Simulation summary

WZ indium arsenide, uniaxially strained by -0.8% along [0001] by r2SCAN => E(ε) − E(0) 0.581 meV atom⁻¹, uniaxial tensile stress (negative in compression) -0.817 GPa
RuTi₂Zn (space group P4/mmm) by r2SCAN => lattice parameter along the a axis 3.088 angstrom, unit-cell parameter c 6.217 angstrom, density ρ 7.345 g/cc, mean distance to the closest neighbouring atom 2.666 angstrom, mean separation ⟨d⟩ between ruthenium and its 8 closest neighbors 2.652 angstrom
HgSeSn₃Te₃ (space group Amm2) by HISS (remark: doubtful) => computed energy band gap 0.21 eV
SSeTi (space group P2₁/m) by r2SCAN+rVV10 => mean distance between the titanium site and the 6 closest atoms 2.484 angstrom
lithium triniobate (space group C2/c) by r2SCAN+D3(BJ) => heat of formation -2.87 eV atom⁻¹
Au₂P₂Zr (space group P-3m1) by MS2 => electronic DOS in a window of about ±0.2 eV centered on the Fermi energy 0.130 states/eV per atom
As₂NbSi₂Zr (space group P4mm) by HSE06 (remark: without LO-TO splitting) => top zone-centre optical mode 382 cm-1
SrCdF4 (space group I41/a) by HISS => conduction-band effective mass 0.55 mₑ
TiNb2B4 (space group Immm) by rMS-RPBEl => electronic DOS in a window of about ±0.2 eV centered on the Fermi energy 0.184 states/eV per atom
BF₂ (space group P2₁/c), at 1 gigapascals by PET-OMAD-S+D3(BJ) (machine-learned potential) (remark: doubtful: it relaxed to a cell whose proportions differ from the given one's by over 8%) => lowest zone-center optical phonon frequency (negative if imaginary) 50.86 cm-1
zincblende magnesium telluride, +2.4% biaxial strain parallel to (001) by r2SCAN => V/N 34.2 Å³ per atom; vs experimental value: unstrained MgTe (P63mc): volume 33.00 Å³/atom (diffraction)
AlCuSSe (space group Pm) by r2SCAN+D4 => static dielectric constant ε0 6.2
GaMn (space group P2₁3) by MACE-MPA-0 (machine-learned potential) => V/N 14.5 Å³ per atom
Cl₃Mg₃P (space group Pm) by PBEsol => static dielectric constant ε0 6.1
In₃Pd₂TiZr₂ (space group Amm2) by HSE03 => computed energy band gap 0.00 eV
Ca2SnTe3 (space group Immm), +2% uniaxial strain along [010], other dimensions held by PET-OMAD-S (machine-learned potential) => E(ε) − E(0) 3.756 meV atom⁻¹, uniaxial tensile stress (negative in compression) 1.848 GPa
MgSeTe₄Zn₄ (space group Imm2) by PET-OMat-S (machine-learned potential) (remark: without LO-TO splitting) => top zone-centre optical mode 292 cm-1
ordered Al₀.₇₅Ga₀.₂₅O (space group C2) by LDA (remark: doubtful) => conduction-band effective mass 0.91 mₑ
CoZr₂ (space group I4/mcm) by MS1 => heat of formation -0.27 eV atom⁻¹; vs experimental value: formation enthalpy -79.19 kJ/mol (298 K, direct synthesis calorimetry)
Sr2AlNbO6 (space group Fm-3m), +2% biaxial strain in the (111) plane by PBEsol => E(ε) − E(0) 10.32 meV atom⁻¹, average of the two in-plane principal stresses (tension taken as positive) 7.157 GPa
ordered Mg₀.₇₅Hg₀.₂₅Te (space group P-43m), at 8 gigapascals by HSE06 => V/N 29.3 Å³ per atom
CaN₆ (space group Fddd) by HSE06 => maximum phonon frequency at Γ (simulation cell) 2230 cm-1
NaIn2GaI4 (space group P2/m), -0.75% uniaxial strain along [001] by r2SCAN => computed minimum direct energy gap 1.646 eV
Ag2HgSiS2Se2 (space group Fmm2) by PET-MAD-S 1.6+D3(BJ) (machine-learned potential) => lowest zone-center optical phonon frequency (negative if imaginary) 11.51 cm-1